When Nb2ZrCN2 (I4/mmm) is calculated with DFT-r2SCAN, the volume is 11.4 Å^3/atom.

When GeSiC2 (P-6m2) is calculated with PBE+D3(BJ), the volume is 14.5 Å^3/atom.

When zinc-blende ZnS is calculated with PET-OMAD-S (machine-learned potential), the volume is 19.2 Å^3/atom. Measurements on it find a volume of 20.51 Å³/atom (diffraction).

When AlBAs2 (P-4m2) (-1% biaxial strain in the (001) plane) is calculated with PBE+D3(BJ), the volume is 17.8 Å^3/atom.

When rock-salt CaS (Fm-3m) (at 2 GPa) is calculated with DFT-r2SCAN, the volume is 22.5 Å^3/atom. Experimentally, CaS (Fm-3m) at ambient pressure has a volume of 23.03 Å³/atom (diffraction).

When sodium iron arsenide (P4/nmm) is calculated with DFT (LDA), the volume is 16.4 Å^3/atom.

When zinc-blende AlAs (F-43m) (-1% uniaxial strain along [001]) is calculated with DFT-PBEsol, the volume is 22.8 Å^3/atom. In the lab, unstrained AlAs (F-43m) shows a volume of 22.67 Å³/atom (diffraction).

When GaNi (R-3m) is calculated with PET-OMAD-S (machine-learned potential), the volume is 11.9 Å^3/atom. Measurements on GaNi (Pm-3m) find a volume of 12.09 Å³/atom (diffraction).

We ran DFT-PBEsol on zinc-blende gallium arsenide (F-43m) and found that its volume is 22.7 Å^3/atom. Experiment gives it a volume of 22.59 Å³/atom (diffraction).

We ran PBEsol+D3 on MgZnSe2 (P3m1) (+2% biaxial strain in the (0001) plane) and found that its volume is 24.6 Å^3/atom.

We ran DFT-PBEsol on hcp osmium (at 4.5 GPa) and found that its volume is 13.8 Å^3/atom. In the lab, Os (P63/mmc) at ambient pressure shows a volume of 13.98 Å³/atom (diffraction).

When B3 aluminum phosphide (+2% biaxial strain in the (001) plane) is calculated with PET-MAD-S 1.6 (machine-learned potential), the volume is 20.9 Å^3/atom.

We ran PET-MAD-S 1.6 (machine-learned potential) on ruthenium aluminide (P-6m2) and found that its volume is 13.9 Å^3/atom. Experiment gives RuAl (Pm-3m) a volume of 13.39 Å³/atom (diffraction).

We ran DFT-PBEsol on rock-salt barium oxide (at 3 GPa) and found that its volume is 20.0 Å^3/atom.

We ran WC on pyrite-type OsS2 (Pa-3) and found that its volume is 14.8 Å^3/atom. When it is measured, the volume is 14.79 Å³/atom (diffraction).

When hcp titanium is calculated with SevenNet-l3i5 (machine-learned potential), the volume is 17.4 Å^3/atom. Experimentally, it has a volume of 17.66 Å³/atom (diffraction).

When rutile germanium dioxide (started as rutile) is calculated with revPBE+D3(BJ), the volume is 9.6 Å^3/atom. In experiments on it, the volume is 9.20 Å³/atom (diffraction).

We ran DFT-PBEsol on CuAu-ordered AlGaN2 (P-4m2) (+0.8% biaxial strain in the (001) plane) and found that its volume is 11.0 Å^3/atom.

We ran DFT-PBEsol on WC-type tantalum carbide and found that its volume is 11.3 Å^3/atom. Experimentally, TaC (Fm-3m) has a volume of 11.04 Å³/atom (diffraction).

We ran DFT-r2SCAN on matlockite-type BaFBr (P4/nmm) and found that its volume is 25.4 Å^3/atom. Experiment gives it a volume of 25.20 Å³/atom (diffraction).

When AlB2-type yttrium diboride is calculated with DFT-PBE, the volume is 12.1 Å^3/atom. As measured, it has a volume of 11.98 Å³/atom (diffraction).

We ran WC on AlBNP (P3m1) and found that its volume is 11.5 Å^3/atom.

When Zn4Se3S (P-43m) is calculated with DFT-PBEsol, the volume is 21.6 Å^3/atom.

We ran DFT-PBEsol on TaSiC2 (P-4m2) and found that its volume is 12.2 Å^3/atom.

We ran PET-OMat-S (machine-learned potential) on niobium indium carbide MAX phase and found that its volume is 16.1 Å^3/atom.

When fluorite-type Sn2Pt is calculated with DFT-r2SCAN, the volume is 22.7 Å^3/atom. When Sn2Pt (Fm-3m) is measured, the volume is 22.19 Å³/atom (diffraction).

We ran DFT-PBEsol on Mo3RuN4 (P-6m2) and found that its volume is 9.9 Å^3/atom.

When AlBP2 (P3m1) (+3% uniaxial strain along [1-100]) is calculated with PET-OMat-S (machine-learned potential), the volume is 16.5 Å^3/atom.

When cubic lanthanum dihydride (+1% biaxial strain in the (001) plane) is calculated with DFT-r2SCAN, the volume is 15.3 Å^3/atom. Experimentally, unstrained LaH2 (Fm-3m) has a volume of 15.00 Å³/atom (diffraction).

When copper (Fm-3m) (at 3 GPa) is calculated with MEAM (force field), the volume is 11.6 Å^3/atom. Measurements on Cu (Fm-3m) at ambient pressure find a volume of 11.79 Å³/atom (293 K, diffraction).

When beta-tin silicon is calculated with DFT-r2SCAN, the volume is 15.3 Å^3/atom. In experiments on Si (Fd-3m), the volume is 20.02 Å³/atom (300 K, diffraction).

We ran PET-OMat-S (machine-learned potential) on Mo (Im-3m) (-1.6% biaxial strain in the (001) plane) and found that its volume is 15.5 Å^3/atom. In the lab, unstrained Mo (Im-3m) shows a volume of 15.58 Å³/atom (diffraction).